With r2SCAN, we obtain for CuAlTe2 (#166) a shear modulus (Hill average) of 12.42 GPa, a Young's modulus (Hill average) of 34.34 GPa, an elastic constant C11 of 70.59 GPa, an elastic constant C12 of 22.76 GPa and an elastic constant C13 of 25.95 GPa. Calculations on zincblende BP (#216) with HSE06@PBE yield a computed smallest direct gap of 4.326 eV. Experimentally, BP (F-43m) has a smallest direct gap of 4.25 eV (film, photo- and electroreflectance). With r2SCAN, we obtain for B2NP (#156) a mean electron mass of 0.40 m_e. Calculations on SiGe (#156) with PET-OMAD-S (machine-learned potential) yield a shear modulus (Hill average) of 45.58 GPa, a Young's modulus (Hill average) of 114.0 GPa, an elastic constant C11 of 144.7 GPa, an elastic constant C12 of 46.81 GPa, an elastic constant C13 of 37.48 GPa and an elastic constant C33 of 151.9 GPa. Calculations on NaP3 (#166) with PBEsol yield an energy of formation of 0.31 eV/atom. With mBJ, we obtain for anti-CdCl2-type Cs2O (at 3 GPa) a hole mass (harmonic mean over directions) of 1.557 m_e. With PBEsol, we obtain for fluorite-type AuGa2 (ε_[001] = -1.5%, uniaxial) a density of 9.946 g/cm³, a mean distance to the nearest neighbour of 2.633 Å, a shortest distance from Ga to its first shell of neighbours of 2.633 Å, a longest distance from Ga to its first shell of neighbours of 2.633 Å and a mean transverse strain of 0.601 %. With PBEsol, we obtain for CuPt-ordered InAlP2 (using the InGaP2 cell parameters) a mean distance to the nearest neighbour of 2.405 Å and a mean distance from the Al site to its 4 nearest neighbours of 2.401 Å. Calculations on In2AlP3 (I-4m2) with PBEsol (remark: without LO-TO splitting) yield a top optical phonon of 405 cm-1. With PBEsol, we obtain for rock-salt YS (Fm-3m) (+1.6% biaxial strain in the (001) plane, other dimensions held) a density of states within about 0.2 eV of the Fermi level of 0.452 states/eV per atom, a mean Fermi velocity of 8.719 10⁵ m/s, a Drude plasma energy (mean over directions) of 6.770 eV, a Drude plasma energy (in the basal plane) of 6.724 eV, a Drude plasma energy (along c) of 6.860 eV and a resistivity times mean free path, ρλ (mean over directions) of 9.996 10⁻¹⁶ Ω m². Calculations on bcc Ta with PBEsol yield a density of 17.03 g/cm³, a mean distance to the nearest neighbour of 2.841 Å, a lattice constant a of 3.280 Å and a mean distance from Ta to its 8 nearest neighbours of 2.841 Å. Experimentally, Ta (Im-3m) has a density of 16600 kg/m³ (at STP) and a = 3.32 Å (bcc). Calculations on BaCu2Se2 (#139) with PBEsol yield an elastic constant C33 of 103.4 GPa, an elastic constant C44 of 18.20 GPa, a Poisson's ratio (Hill average) of 0.332, a longitudinal speed of sound in a polycrystal of 3.802 km/s, a transverse speed of sound in a polycrystal of 1.906 km/s and an elastic Debye temperature of 232.2 K. With PBEsol, we obtain for Al2Sn (#225) an energy of formation of 0.31 eV/atom. With PBEsol, we obtain for Au2CuIn (#156) (remark: without LO-TO splitting) a top optical phonon of 209 cm-1. With PBEsol, we obtain for Na5Mg (#189) a bulk modulus of 11 GPa. With HSE06@PBE, we obtain for Li2ZrN2 (#164) (under biaxial strain of +1.6% in the (0001) plane) a computed smallest direct gap of 3.843 eV. With HSE06@PBE, we obtain for InGaP2 (#156) a computed band gap of 1.39 eV. Experimentally, InGaP2 (phase not stated) has a band gap of 1.8 eV. With LDA, we obtain for B19 TiPt (Pmma) a volume of 14.8 Å³/atom. Experiment gives TiPt (Pm-3m) a volume of 16.26 Å³/atom (diffraction). Calculations on rutile SnO2 (#136) (at 3 GPa) with PBEsol yield a bulk modulus of 206 GPa. When SnO2 (cassiterite (rutile structure), P42/mnm) at ambient pressure is measured, the bulk modulus is 212.3 GPa (298 K, adiabatic). With PBEsol, we obtain for AuCu3-type ScIn3 (remark: doubtful) a mean Fermi velocity of 5.945 10⁵ m/s. Calculations on HfZr3N4 (#187) with PET-OMAD-S (machine-learned potential) yield an energy of formation of -1.93 eV/atom. Calculations on InAl2N3 (#119) (under biaxial strain of -4.5% in the (001) plane) with PET-OMat-S (machine-learned potential) yield an energy relative to the unstrained cell of 37.23 meV/atom and a mean in-plane stress, positive in tension of -11.43 GPa. With PBEsol, we obtain for CaC2-type LaC2 (under biaxial strain of +1% in the (001) plane) a strain normal to the (001) plane of -0.128 %. Calculations on Zr2CN (#123) (superlattice, 1/1 stacking) with BLYP yield a density of states within about 0.4 eV of the Fermi level of 0.272 states/eV per atom, a Drude plasma energy (mean over directions) of 5.816 eV, a Drude plasma energy (in the basal plane) of 5.701 eV, a Drude plasma energy (along c) of 6.041 eV, a resistivity times mean free path, ρλ (mean over directions) of 11.77 10⁻¹⁶ Ω m² and a resistivity times mean free path, ρλ (in the basal plane) of 12.07 10⁻¹⁶ Ω m².